formula  space group  system  measured  functional  remark  result
YScGaN<sub>3</sub>  Imm2  -  -  r2SCAN+rVV10  -  calculated band gap 1.33 eV
W2Mo2S7Se  -  sheet, +2% biaxial strain in its plane  -  PBE  -  mean nearest-neighbour (NN) spacing 2.438 Å; vertical distance between the top and bottom atoms 3.295 Å; minimum first-shell distance around Mo 2.428 Å; longest Mo bond length in the first coordination shell 2.548 Å
P  -  2D sheet  -  PBEsol  -  E<sub>vac</sub> − E<sub>CBM</sub> 4.31 eV
ordered Al<sub>0.75</sub>Ga<sub>0.25</sub>N  Pm-3m  under biaxial strain of +0.75% in the (001) plane  -  PBEsol  -  volume 8.7 A^3/atom
MnFePd<sub>6</sub>  P4/mmm  in the unit cell of MnFeNi<sub>6</sub>  -  LDA  -  density of states within about 0.2 eV of the Fermi energy 0.800 states/eV per atom; spin polarization P close to the Fermi level -0.71 %; largest atomic spin magnetic moment 3.227 μ_B
SrPbTi2O6  P4/mmm  -  -  PBE  doubtful  conduction-band effective mass 0.65 m_0
HfTaTi<sub>2</sub>O<sub>8</sub>  Pmmm  -  -  revTPSS  doubtful: the cells may be in different spin or electronic states, so their differences needn't come from the stated change  density of states within about 0.4 eV of the Fermi energy 0.401 states/eV per atom
PbCrO3  Pm-3m  -  ordered moment 1.9 μB (perovskite, for Cr, neutron diffraction)  PBEsol+U  not the ground state  density of states within about 0.2 eV of the Fermi energy 0.458 states/eV per atom; spin polarization P close to the Fermi level 95.73 %; largest atomic spin magnetic moment 2.285 μ_B
ZrMo2N3  P6322  -  -  r2SCAN  -  calculated band gap 0.00 eV
NaCd3  Pm-3m  -  -  LDA (VWN)  -  density of states within about 0.2 eV of the Fermi energy 0.354 states/eV per atom
RuPtO<sub>4</sub>  Cmmm  -  -  SevenNet-0 (machine-learned potential)  -  K<sub>0</sub> 256 GPa
Ga<sub>5</sub>AlN<sub>5</sub>Sb  Cm  -  -  PBEsol  -  volume 14.1 A^3/atom
MgZnSe2  Pmn21  -  -  LDA  doubtful: it includes the strain energy of another functional's geometry  formation energy per atom -0.93 eV/atom
CoCu  Pmmn  -  -  EAM (force field)  -  VRH shear modulus G 60.55 GPa; Young's modulus E in the Hill approximation 158.1 GPa; VRH Poisson's ratio 0.305; polycrystalline longitudinal sound velocity 4.936 km/s; transverse sound velocity v<sub>t</sub> of the polycrystalline aggregate 2.613 km/s; elastic-constant Debye temperature T<sub>D</sub> 385.6 K
pyrochlore Y<sub>2</sub>Hf<sub>2</sub>O<sub>7</sub>  Fd-3m  -1% [110] uniaxial strain  -  PBE  -  calculated band gap 3.28 eV
MnGa  P4/mmm  in the unit cell of TiGa  -  PBE  -  density of states within about 0.2 eV of the Fermi energy 0.735 states/eV per atom; Fermi velocity averaged over the Fermi surface 3.949 10⁵ m/s; spin polarization P close to the Fermi level -12.54 %; largest atomic spin magnetic moment 3.418 μ_B
Fe<sub>2</sub>Co<sub>2</sub>Ni  C2/m  under 5 GPa  -  PBE  -  density of states within about 0.2 eV of the Fermi energy 0.941 states/eV per atom; spin polarization P close to the Fermi level -61.23 %; largest atomic spin magnetic moment 2.557 μ_B
Y<sub>2</sub>SSe<sub>2</sub>  P-6m2  -  -  PBE  -  formation energy per atom -1.72 eV/atom
LiSr<sub>3</sub>IrO<sub>6</sub>  R-3c  under biaxial strain of +1% in the (0001) plane  -  CHGNet 0.3.0 (machine-learned potential)  -  energy difference ΔE with respect to the unstrained lattice 1.299 meV per atom; average in-plane stress (tensile positive) 1.532 GPa
ordered Mg<sub>0.375</sub>Hg<sub>0.375</sub>Zn<sub>0.25</sub>Se  Cmm2  -  -  PBEsol  -  formation energy per atom -0.69 eV/atom
VO<sub>2</sub>  I4/m  -  a = 8.476, c = 3.824 Å (VO2 (A_H)); VO2 (P21/c): density 4.68 g/cm³  PBEsol  -  crystallographic density D<sub>x</sub> 3.917 g cm⁻³; mean nearest-neighbour (NN) spacing 1.843 Å; a-axis length 9.998 Å; length of lattice vector c 2.814 Å; d<sub>min</sub>(V–any atom) 1.829 Å
ilmenite-type MnSnO<sub>3</sub>  R-3  under biaxial strain of -1.5% in the (0001) plane  unstrained MnSnO3 (R-3): volume 12.02 Å³/atom (diffraction)  PBE  -  volume 12.2 A^3/atom
Si<sub>6</sub>Ge<sub>3</sub>CSn<sub>2</sub>  P1  under biaxial strain of +2% in the (010) plane  -  r2SCAN  -  calculated band gap 0.00 eV
HfSiO4  F-43m  -  HfSiO4 (amorphous): band gap 6.0 eV  PBEsol  -  calculated band gap 4.82 eV